First-principles data

Zn4Si2O7(OH)2·H2O (#44); B3LYP; calculated least direct gap 5.59 eV
thiospinel zinc thiochromite; vdW-DF-cx; bulk modulus 94 GPa [experiment: bulk modulus = 96 GPa (300 K, synchrotron powder XRD in a diamond anvil cell with helium)]
antimony telluride iodide (#12), using the r2SCAN-rVV10 relaxed structure; G₀W₀@r²SCAN; calculated band gap 1.4 eV [experiment: SbTeI (phase not stated): optical gap = 1.28 eV (in the basal plane, E perpendicular to c)]
rock-salt NbC (Fm-3m); revPBE; TO phonon at Γ 508 cm⁻¹ [experiment: zone-centre TO phonon = 17 THz (zone-centre optical mode, TO and LO not distinguished)]
auric chloride (#14); HSEsol; calculated band gap 2.6 eV
CaFe2O4-type strontium indium oxide, r2SCAN-optimized structure; QSGW with the vertex; calculated least direct gap 4.90 eV [experiment: band gap = 3.6 eV (tunnel structure)]
bertrandite Be4Si2O9H2; BEEF-vdW; bulk modulus 78 GPa [experiment: bulk modulus = 70 GPa (bertrandite, single crystal, isothermal, static compression)]
NaCeP2Se6 (P21/c); rev-vdW-DF2; lattice constant a 12.126 Å; lattice constant b 7.686 Å; lattice constant c 11.674 Å; cell angle β 111.78 degrees
palladium thiophosphate (#164), using the r2SCAN-rVV10 relaxed structure; QSGW; calculated band gap 3.3 eV [experiment: optical gap = 2.2 eV (approximate value)]
RbAuI3 (C2/m); B3LYP (remark: it relaxed far from the starting structure); volume 50 Å³ per atom [experiment: volume = 40.85 Å³/atom (295 K, diffraction)]
full-Heusler VRu2Ge; rev-vdW-DF2; net moment 0.2 μB per atom
chalcopyrite-type zinc silicon diphosphide; GGA-PBEsol; lattice constant a 5.353 Å; lattice constant c 10.444 Å [experiment: a = 5.4, c = 10.44 Å]